## ScSe (scandium monoselenide) [P6$_{3}$/mmc]
phonons alone in r²SCAN, at 300 K results
electronic mean free path ℓ at room temperature calculated with r²SCAN: 5.1 nm

## MgO$_{4}$Ti$_{2}$ [P4$_{1}$], gap: own, wavelength: 589, thickness: 30
r²SCAN+U with independent particles and r²SCAN+U's gap, at long wavelengths results
independent-particle refractive index in the long-wavelength limit: 2.30
long-wavelength birefringence in the independent-particle approximation: 0.015

## orthorhombic holmium orthochromite
r²SCAN+U results
remark: 4f levels left out
calculated band gap: 3.01 eV
measured: band gap = 3.26 eV (orthorhombic GdFeO3-type perovskite, powder, 300 K, UV-Vis-NIR absorption)

## MgZnGeO4 [Imma], carriers: electrons
PBEsol, with the gap widened to HSE06's results
optical dielectric constant ε$_{∞}$ with the gap opened to match HSE06: 3.5
static dielectric constant with the band gap corrected to the HSE06 value: 10.9

## Mo4SiO8 [F-43m]
r²SCANh results
low-frequency dielectric constant: 8.5

## Li12MgZn12In4Ge16 [I-43m]
PBEsol results
E$_{form}$: -0.10 eV per atom

## BiSb$_{3}$Zn$_{2}$ [P4$_{1}$], temperature: 300
Boltzmann equation in r²SCAN results
BTE-calculated mean phonon thermal conductivity κ$_{ph}$ at room temperature using the r²SCAN functional: 4.38 W/m-K
smallest principal value of the lattice thermal conductivity tensor at room temperature from the Boltzmann transport equation with r²SCAN: 3.63 W/m-K
r2SCAN Boltzmann-transport lattice thermal conductivity anisotropy (highest/lowest direction) at room temperature: 1.31
average relative linewidth ⟨Γ/ω⟩ at room temperature from the r2SCAN phonon Boltzmann equation: 1.13 %
r2SCAN BTE coherent share of κ$_{lat}$ at room temperature: 1.63 %

## PSnTe$_{3}$ [R$\bar{3}$]
r2SCAN results
cell volume per atom: 35.4 A^3/atom

## IrNi$_{2}$Rh$_{2}$ [C2/m]
r²SCAN+rVV10 results
intermediate principal plasma energy normalized to the largest: 0.94
solar absorptivity of a planar surface: 22 %
T$_{vis}$ (daylight, 10 nm thick film): 10 %
plasmonic figure of merit −ε′/ε″ at 633 nm: 0.83
optical reflectance for 633 nm light: 79 %
difference in reflectivity between polarization directions at a wavelength of 633 nm: 2 points

## Ba3SrSc2Ta2O12 [Pn-3m]
r2SCAN results
ρ: 6.88 g cm⁻³
energy relative to competing phases: 7 meV atom⁻¹
E$_{coh}$: 6.79 eV per atom

## NbOBr$_{2}$ (niobium oxydibromide) [C2]
vdW-DF-cx results
E$_{form}$: -1.61 eV per atom

## LaTiTaO6 [P312]
r²SCANh results
E$_{form}$: -3.49 eV per atom

## FN$_{2}$Nb$_{2}$O [Cmmm], wavelength: 633, thickness: 10
PBEsol results
a*: 0.00
CIE b*: -11
chroma C*: 11
solar absorptivity of a planar surface: 56 %
T$_{vis}$ (daylight, 10 nm thick film): 71 %
width of the hyperbolic energy window: 0.31 eV

## GaGeScZn [Pmmm]
r2SCAN results
ρ: 6.24 g cm⁻³
E$_{coh}$: 3.49 eV per atom
density of states at the Fermi energy: 0.402 per eV per atom

## Al$_{5}$LiS$_{8}$ [F$\bar{4}$3m]
r2SCAN results
inverse absorption coefficient α⁻¹ at 30.4 nm from time-dependent density functional theory: 336.6 nm
inverse absorption coefficient α⁻¹ at 58.4 nm from time-dependent density functional theory: 20.0 nm
TDDFT reflectance at 30.4 nm: 0.29 %
TDDFT reflectance at 58.4 nm: 12.2 %

## (110)-oriented Be$_{2}$W surface [Fd$\bar{3}$m]
r2SCAN results
E$_{vac}$ − E$_{F}$: 4.82 eV

## As$_{3}$CsHf$_{2}$Te$_{6}$Zr$_{4}$ [C2/m]
r²SCAN, from the Fermi surface results
⟨ħω_p⟩: 3.02 eV

## Cl$_{2}$Li$_{2}$Se$_{2}$Sn [R$\bar{3}$m], gap: own, wavelength: 193, period: 100, width: 30, height: 150
Meep, on r²SCAN results
extinction ratio of the wire-grid polariser at a wavelength of 193 nm: 24.9 dB
pass-axis transmittance of the wire grid at 193 nm: 28 %

## AsGaSi$_{2}$ [R3m]
r²SCAN's bands fitted to HSE06's (with spin-orbit coupling) results
band gap (+) or band overlap (−) of the band structure used, in HSE06 with SOC: 0.42 eV

## CuAlSi2P4 [I-42m], carriers: holes, per-atom: 0.1
r2SCAN results
superconducting T$_{c}$ at 0.1 holes/atom (r2SCAN): 0.2 K
T$_{c}$ (anisotropic, r2SCAN, 0.1 holes/atom): 0.3 K
λ (r2SCAN, 0.1 holes/atom): 0.34
logarithmic average frequency of the Eliashberg function α²F(ω) from r2SCAN with 0.1 doped holes per atom: 19.1 meV

## Hf$_{2}$TcTi [Fm$\bar{3}$m]
PBEsol results
cell volume per atom: 17.8 A^3/atom

## K$_{2}$Ti$_{2}$O$_{5}$ (potassium dititanate) [C2/m], (110) surface
r2SCAN results
surface energy σ: 0.58 J m⁻²

## BeSiZr [Pnma]
r2SCAN results
magnetic moment per atom: 0.00 μ_B/atom

## CsAg [Fm-3m]
HSE06 results
calculated band gap: 1.24 eV

## RhVO$_{4}$ (rhodium orthovanadate) [P2$_{1}$2$_{1}$2]
r²SCAN+U results
ρ: 6.06 g cm⁻³

## Ba$_{2}$YNbO$_{6}$ (barium yttrium niobate) [I4/m]
r2SCAN results
magnetic moment per atom: 0.00 μ_B/atom

## type-II clathrate Si [Fd-3m]
r2SCAN results
cell volume per atom: 23.2 A^3/atom
measured: Si (Ia-3): volume = 18.26 Å³/atom (diffraction)

## CdZn3Sb8 [C2], temperature: 900, bands: hse06, carriers: electrons, doping: 19
strained cells' stresses (r²SCAN) results
AMSET input longitudinal modulus: 72 GPa

## GeSe$_{2}$ (germanium(IV) selenide) [Ibam]
HSE06 results
calculated smallest direct band-gap energy E$_{g}$,dir: 2.05 eV
bandgap calculated with spin–orbit coupling (SOC): 1.82 eV
measured: GeSe2 (P21/c): band gap = 2.5 eV (crystalline), band gap = 2.74 eV (at an unstated temperature)

## OsP$_{4}$Pt [P2$_{1}$/c]
r2SCAN results
ρ: 8.89 g cm⁻³
energy relative to competing phases: 149 meV atom⁻¹
E$_{coh}$: 5.11 eV per atom
density of states at the Fermi energy: 0.28 per eV per atom

## As$_{2}$S$_{2}$Se [P2$_{1}$/c]
HSE06 results
calculated smallest direct band-gap energy E$_{g}$,dir: 2.62 eV
bandgap calculated with spin–orbit coupling (SOC): 2.46 eV
measured: As2S2Se (amorphous): optical gap = 2.1 eV

## Be$_{7}$O$_{6}$S [R3]
r2SCAN results
B$_{0}$: 192 GPa